First-principles data

Task: estimate the DFT (PBE) result for trigonal CdHgAsCl (P3m1, No. 156) (under 0.5 GPa).
Answer: atomic volume 31 A^3/atom

Q: What does DFT (PBEsol) give for orthorhombic HfTiV2Si4 (Pmmm, No. 47)?
A: The atomic volume is 14 A^3/atom.

Task: estimate the DFT (PBE) result for hcp copper (P6_3/mmc, No. 194).
Answer: atomic volume 12 A^3/atom
In experiments on Cu (Fm-3m), the volume is 11.60 Å³/atom (diffraction).

Task: estimate the PBE+D3(BJ) result for Janus SnSSe (P3m1) (+1.2% uniaxial strain along [11-20]).
Answer: atomic volume 24 A^3/atom

Task: estimate the DFT (PBEsol) result for rhombohedral Ge5Si3C2 (R3m, No. 160) ((0001) plane strained biaxially by -3%).
Answer: atomic volume 17 A^3/atom

Task: estimate the DFT (PBEsol) result for RhCuAl4 (P4/mmm).
Answer: atomic volume 16 A^3/atom

Q: What does DFT-LDA give for rhombohedral Ge2Bi2Te5 (R3m, No. 160) (uniaxially strained by -1.5% along [1-100])?
A: The atomic volume is 30 A^3/atom.

Q: What does PBE+D3(BJ) give for WMoSe4 (P-6m2) (+0.8% biaxial strain in the (0001) plane)?
A: The atomic volume is 20 A^3/atom.